Simulation summary

lithium titanium tungsten fluoride Li2TiWF12 (space group R-3m) by LDA (remark: doubtful) => m_h* (harmonic average over directions) 5.657 m₀
B20 nickel monosilicide by PET-OMAD-S (machine-learned potential) (remark: without LO-TO splitting) => highest-frequency Γ mode without LO–TO splitting 380 1/cm; vs experiment: NiSi (Pnma): highest zone-centre phonon 398 cm⁻¹ (film, Raman scattering at room temperature)
Ge7C (space group Pmn2_1) by LDA => lowest optical phonon frequency at Γ (imaginary shown as negative) 47.08 1/cm
Mn-Pt-Ni compound Mn3PtNi8 (space group C2/m) by PBE => average DOS within approximately ±0.4 eV of the Fermi level 0.956 states/eV per atom, spin polarisation in the vicinity of the Fermi level 8.92 %, maximum atom-resolved spin moment 3.181 Bohr magnetons
mercury gallium sulfide (HgGa2S4) (space group P1) by PBEsol => atomic volume 22 A^3/atom; vs experiment: HgGa2S4 (I-4): volume 22.21 Å³/atom (diffraction)
HfSiO4 (space group I41/amd) by PBEsol => m_h* (harmonic average over directions) 2.401 m₀
InBSb2 (space group R3m) by PW91 => average DOS within approximately ±0.2 eV of the Fermi level 0.174 states/eV per atom, average band velocity magnitude at E_F 4.195 10⁵ m/s
PtS2 (space group P-3m1), -1.6% biaxial strain in the (0001) plane by PET-MAD-S 1.6+D3(BJ) (machine-learned potential) (remark: doubtful: it relaxed to a cell whose proportions differ from the given one's by over 8%) => energy relative to the unstrained structure 5.449 meV/atom, mean biaxial stress (tension positive) -2.935 GPa
ordered Zr0.2Ti0.8N (space group R-3m), ε_biax = +1.6% in the (0001) plane, all other strains zero by GFN1-xTB (tight binding) => energy relative to the unstrained structure 9.086 meV/atom, mean biaxial stress (tension positive) 8.242 GPa
rhombohedral elemental antimony, [0001], [1-100] shear strain component = +6.75% by PET-OMat-S (machine-learned potential) => energy relative to the unstrained structure 10.20 meV/atom, shear stress σ_s 1.478 GPa
H12CrAs4Cl2I (space group C2/m) by PET-OMat-S (machine-learned potential) (remark: doubtful: it relaxed to a cell whose proportions differ from the given one's by over 8%; without LO-TO splitting) => highest-frequency Γ mode without LO–TO splitting 2202 1/cm
ordered CdS0.25Se0.25Te0.5 (space group Pm), at p = 1 GPa by PBE => calculated lowest direct bandgap 0.369 eV
yttrium indium iron oxide YInFe2O6 (space group R32) by PBEsol => net magnetization 0.5 μ_B/atom
chalcopyrite lithium indium disulfide by revPBE => average electron effective mass 0.33 m₀
ordered Cd0.2Hg0.8S (space group R3m), -1.6% (0001) biaxial strain by PBEsol => energy relative to the unstrained structure 3.859 meV/atom, mean biaxial stress (tension positive) -1.520 GPa
rock salt barium monosulfide (space group Fm-3m) by LDA => mean clamped-ion dielectric constant 5.220, static refractive index n(0) averaged over directions 2.285, birefringence Δn (n_e − n_o) 0.000; vs experiment: electronic permittivity 4.5 (rock-salt), refractive index 2.16 (at 590 nm)
ordered Ge0.125Si0.875 (space group Amm2), at p = 1.5 GPa by PBEsol => a 3.841 Å, b-axis length 7.682 Å, lattice parameter c 10.86 Å, density 2.790 g/cm3, mean nearest-neighbour (NN) spacing 2.345 Å
willemite-II Si3N4 (space group I-43d), +2.4% uniaxial strain along [001] by PBE => atomic volume 10 A^3/atom; vs experiment: unstrained Si3N4 (P63/m): volume 10.40 Å³/atom (295 K, diffraction)
ferroelectric lithium metaniobate, -1% (10-10) biaxial strain by PBEsol => calculated lowest direct bandgap 3.468 eV; vs experiment: unstrained LiNbO3 (R3c): smallest direct gap 4.0 eV (single crystal, 298 K, direct transition)
V4CN3 (space group P3m1), at 4.5 GPa by r2SCAN => a 3.010 Å, lattice parameter c 10.81 Å, density 5.049 g/cm3, mean nearest-neighbour (NN) spacing 1.873 Å, shortest C–neighbor distance in the first coordination shell 1.894 Å, longest C bond length in the first coordination shell 1.920 Å
rock salt indium mononitride (space group Fm-3m) by LDA => G_VRH 109.4 GPa, VRH Young's modulus 274.2 GPa, elastic tensor component C11 304.3 GPa, elastic tensor component C12 125.3 GPa, elastic tensor component C44 125.1 GPa, ν_VRH 0.253
germanium(II) selenide (GeSe), two-dimensional crystal, +1% in-plane biaxial strain by PBEsol => lowest optical phonon frequency at Γ (imaginary shown as negative) 68.92 1/cm
WMo2S6 (space group P3m1), +1% uniaxial strain along [11-20] by PBE0@PBE => calculated lowest direct bandgap 2.755 eV
ordered In0.75Al0.25N (space group Pm) by HSE03 => calculated lowest direct bandgap 1.234 eV
platinum lead antimonide Pt6PbSb (space group P4/mmm) by PBEsol (remark: doubtful) => average DOS within approximately ±0.2 eV of the Fermi level 0.580 states/eV per atom
CdTiO2Cl2 (space group Pmm2) by GW (G₀W₀@PBE) => calculated lowest direct bandgap 4.194 eV
WTaGe2Si2 (space group P4mm) by LDA (remark: doubtful: it includes the strain energy of another functional's geometry) => formation energy per atom -0.3 eV/atom
magnesium zinc oxide MgZn6O7 (space group C2/m) by MACE-MPA-0+D3(BJ) (machine-learned potential) => formation energy per atom -1.7 eV/atom
Sc-Cr-Rh-Ga compound Sc6Cr8Rh7Ga8 (space group Fm-3m) by PBE => maximum atom-resolved spin moment 0.530 Bohr magnetons
wurtzite beryllium selenide, +3% (0001) biaxial strain by r2SCAN => calculated bandgap energy 3.7 eV; vs experiment: unstrained BeSe (adamantine, F-43m): band gap 4.3 eV (300 K)
ordered Sn0.5Si0.5O2 (space group Cmmm), +1.6% (100) biaxial strain by PBE => ε_s 18
Mo7Ir3 (space group P3m1) by r2SCAN (remark: doubtful: it includes the strain energy of another functional's geometry) => formation energy per atom 0.1 eV/atom